* MgInI3 [Cmcm]: r2SCAN density 4.76 g/cm³, energy above competing phases 29 meV/atom, cohesive energy 2.50 eV/atom
* tetragonal Ba2Ru2Cu4P5 [I4mm]: r2SCAN shear modulus 40 GPa, Young's modulus 103 GPa
* Ti5TaC6 [C2/m]: RPBE adsorption energy of N by RPBE 0.25 eV
* monoclinic CsRb(SH)(SeH) [P2/c]: HSE06 calculated band gap 4.18 eV
* trigonal YPtAsO6 [P-31c]: r2SCAN bulk modulus 178 GPa
* tetragonal Hg4TeSe2S [I-42m]: r2SCAN+rVV10 formation energy -0.20 eV/atom
* orthorhombic Sr7In [Pnma]: r2SCAN volume 51.5 Å³/atom
* triclinic PbHg6Al8Te20 [P1]: r2SCAN+rVV10 shear modulus 17 GPa, Young's modulus 43 GPa
* tetragonal Ta8Cu7Hg2 [I4/mmm]: r2SCAN net magnetic moment 0.00 μB/atom
* triclinic CuIn3Se5 [P1]: r2SCAN+rVV10 net magnetic moment 0.00 μB/atom
* Ti8CN4 [P-4m2], neutral N vacancy, N-rich: r2SCAN formation energy 4.16 eV
* tetragonal ZnP2: r2SCAN bulk modulus 77 GPa; vs expt.: bulk modulus 63.6 GPa (single crystal, ultrasonic velocities)
* trigonal Ir5HgSn6 [P-3m1]: r2SCAN mean surface energy of the equilibrium shape 0.82 J/m², share of the equilibrium shape on its main form of face 49 %, flatness of the equilibrium shape 1.63, elongation of the equilibrium shape 1, sphericity of the equilibrium shape 0.83, formation energy of a 5 nm particle -0.022 eV per atom
* cubic Ta7Ru16Al9 [Fm-3m]: r2SCAN formation energy -0.81 eV/atom
* triclinic BiSbClF7 [P-1]: HSE06 calculated least direct gap 5.23 eV, calculated band gap with spin-orbit coupling 4.57 eV, density 4.52 g/cm³, energy above competing phases -8 meV/atom
* orthorhombic YInAl2O6 [Pmc2_1]: r2SCAN net magnetic moment 0.00 μB/atom
* monoclinic S4O11 [P2_1]: r2SCAN formation energy -1.09 eV/atom
* tetragonal Pd2Cd2Al [I4/mmm]: r2SCAN calculated band gap 0.00 eV
* Sr4Mg2WTeO12 [R-3]: HSE06 calculated band gap 4.69 eV
* orthorhombic WO2 [Pna2_1], (111) face: r2SCAN+U (remark: may be polar) surface energy 1.70 J/m2
* hexagonal Sr4MgSiTe2Se [P6_3/mmc]: r2SCAN+rVV10 bulk modulus 41 GPa
* Sr4As2O [I4/mmm]: r2SCAN+rVV10 net magnetic moment 0.00 μB/atom
* ScZrTi6N8 [Fm-3m]: r2SCAN shear modulus 186 GPa, Young's modulus 455 GPa
* tetragonal Pr3RhTe4 [I-42d]: HSE06 (remark: 4f levels left out) calculated least direct gap 0.75 eV, calculated band gap with spin-orbit coupling 0.71 eV